DFT results

We ran r2SCAN+rVV10 on Ca4Ti4O11 in P1 and found that its elastic shear modulus is 87 GPa and its Young modulus is 223 GPa. We ran r²SCAN on Ga3Ir(NO2)4(NO3)16 in P1 and found that its crystallographic density D_x is 2.53 g/cm³, its ΔE vs. competing phases is 28 meV/atom and its E_coh per atom is 3.73 eV/atom. We ran GGA-PBEsol on Th31Ba in Pm-3m, No. 221 and found that its bulk elastic modulus is 58 GPa. We ran HSE06 with spin-orbit coupling where it matters, at 300 K on chalcopyrite magnesium germanium diarsenide and found that its HSE06 density-of-states hole mass m_dh is 0.32 m₀. We ran r²SCAN on a (010)-oriented Zn2NiBa surface in Cmcm, No. 63 (NSP calculation) and found that its E_vac − E_F is 1.9 eV. When SrNi3Sb2 in C2/m is calculated with r²SCAN, the elastic shear modulus is 42 GPa and the Young modulus is 110 GPa. When double perovskite Ca2FeWO6 in P21/c is calculated with r2SCANh, the cell volume per atom is 12 A^3/atom. We ran r²SCAN on Hf15SiO32 in P1, No. 1 and found that its bulk elastic modulus is 196 GPa. We ran r²SCAN on PdSrBa2 in Pnma, No. 62 and found that its cell volume per atom is 44 A^3/atom. We ran r²SCAN on Ir3NiLa4 in Pmm2, No. 25 and found that its crystallographic density D_x is 10.38 g/cm³, its ΔE vs. competing phases is 28 meV/atom, its E_coh per atom is 5.88 eV/atom and its electronic density of states at the Fermi level N(E_F) is 0.44 per eV per atom. We ran r²SCAN on Zn3O(SO4)2 in P21/m and found that its crystallographic density D_x is 3.89 g/cm³, its ΔE vs. competing phases is 6 meV/atom and its E_coh per atom is 4.13 eV/atom. We ran r²SCAN on a (121)-oriented Pr4Sb3Se surface in P2/c, No. 13 and found that its specific surface energy is 0.5 J/m2. We ran r²SCAN on MgRh3 in Pm-3m and found that its crystallographic density D_x is 9.74 g/cm³, its ΔE vs. competing phases is 71 meV/atom, its E_coh per atom is 4.70 eV/atom and its electronic density of states at the Fermi level N(E_F) is 1.03 per eV per atom. When a (111)-oriented Ga2FeMn surface in P4/mmm, No. 123 is calculated with RPBE, the energy of carbon adsorption with the revised Perdew–Burke–Ernzerhof (RPBE) functional is 2.86 eV. We ran r2SCAN+rVV10 on Zn4TeSe3 in I-42m and found that its cell volume per atom is 24 A^3/atom. When a (103)-oriented Ti2ScN2 surface in Immm, No. 71 is calculated with RPBE, the non-dissociative N2 adsorption energy with the RPBE functional is -1.80 eV. We ran HSE on Sc5InN4 in R-3m and found that its calculated band gap is 0.0 eV. We ran r²SCAN on Al5GaFe10 in I422, No. 97 and found that its calculated band gap is 0.0 eV. We ran r²SCAN on a (102)-oriented V2Ba2O5 surface in P4/mmm, No. 123 and found that its specific surface energy is 0.7 J/m2. When Ca2Ti3O8 in C2/m is calculated with r²SCAN, the crystallographic density D_x is 3.66 g/cm³, the ΔE vs. competing phases is 9 meV/atom and the E_coh per atom is 6.56 eV/atom. In the lab, LiInS2 (Pna21) shows a volume of 22.43 Å³/atom (diffraction). We ran r²SCAN on LiInS2 in P3m1 and found that its cell volume per atom is 20 A^3/atom. When Li23AgMn4Cl32 in C2/m is calculated with r2SCAN+U, the ΔH_f is -1.9 eV/atom. We ran r2SCAN+U+rVV10 on In2Mn3F8 in C2/m, No. 12 and found that its ΔH_f is -2.5 eV/atom. When magnesium scandium selenide spinel is calculated with the study of doping limits (r2SCAN+rVV10, against HSE06's band edges), the E_CBM − E_pin for n-type doping is -0.23 eV, the p-type pinning energy relative to the VBM is -0.04 eV and the lower of the two doping limits, each measured into the gap from its band edge is -0.23 eV. When Ga2Mo2C in P63/mmc, No. 194 is calculated with r²SCAN, the surface formation energy of the most favourable termination of the easiest face at the C-rich extreme is 1.47 J/m2 and the work function of the most stable termination of the lowest-energy surface in the C-rich limit is 4.43 eV. When Co7Mn in Fm-3m, No. 225 is calculated with r²SCAN, the crystallographic density D_x is 8.70 g/cm³, the E_coh per atom is 4.51 eV/atom and the electronic density of states at the Fermi level N(E_F) is 0.69 per eV per atom. When the (110) surface of Mg2Ir5ZnB2 in P4/mbm is calculated with r²SCAN, the E_vac − E_F is 4.4 eV. We ran r²SCAN on a (211)-oriented Nb6TaSb surface in Pm-3, No. 200 and found that its specific surface energy is 2.4 J/m2. We ran r2SCAN+U on Fe6Ba2O11 in Pnnm, No. 58 and found that its maximum local moment m_max is 3.99 Bohr magnetons, its volume magnetization μ_0M is 0.00 T and its E(lowest non-FM order) − E(FM) is -241 meV per magnetic atom. We ran HSE on stannite ZnCu2SiTe4 and found that its cell volume per atom is 27 A^3/atom. We ran r²SCAN on TiZr26O54 in Fm-3m, No. 225 and found that its magnetic moment is 0.0 μ_B/atom. When La4Ba3O9 in R3, No. 146 is calculated with r²SCAN, the bulk elastic modulus is 94 GPa.